{"compound": "Ni2ReTi3", "space_group": "P4/mmm", "system": "uniaxially strained by -1.5% along [100]", "method": "DFT-PBEsol", "remark": "without LO-TO splitting", "highest optical phonon frequency at Γ [cm^-1]": 300}
{"compound": "CaCs2H2F2", "space_group": "I4/mmm", "system": "at a pressure of 2 GPa", "method": "DFT-HSE06", "lowest optical-branch frequency at the BZ center (negative for an imaginary mode) [cm^-1]": 54.27}
{"compound": "In2CdGeO6", "space_group": "R-3", "method": "DFT-r2SCAN", "remark": "doubtful: two programs disagree under PBEsol; without LO-TO splitting", "highest optical phonon frequency at Γ [cm^-1]": 693}
{"compound": "Nb2PtSi2", "space_group": "Immm", "method": "DFT-PBEsol", "electron-phonon resistivity at 300 K [μΩ cm]": 25}
{"compound": "MgHgZn2Te4", "space_group": "P3m1", "system": "-3% biaxial strain in the (0001) plane, other dimensions held", "method": "DFT-HSE06", "calculated band-gap energy [eV]": 1.4}
{"compound": "Ga4In2Sb5P", "space_group": "Cm", "method": "AK13", "remark": "doubtful: the gap is so narrow that the bands may be inverted", "m_h* (harmonic average over directions) [m₀]": 0.079}
{"compound": "γ-GaSe", "space_group": "R3m", "method": "PET-MAD-S 1.6+D3(BJ) (machine-learned potential)", "average volume per atom [Å3/atom]": 24, "expt.": "GaSe (P63/mmc): volume = 24.24 Å³/atom (diffraction)"}
{"compound": "AuLiNi6Pt4", "space_group": "I4/mmm", "method": "DFT-r2SCAN", "remark": "doubtful", "Voigt–Reuss–Hill shear modulus [GPa]": 84.01, "modulus of elasticity (Hill average) [GPa]": 219.0, "second-order elastic constant C11 [GPa]": 285.0, "second-order elastic constant C12 [GPa]": 144.9, "second-order elastic constant C13 [GPa]": 146.5, "second-order elastic constant C33 [GPa]": 232.4}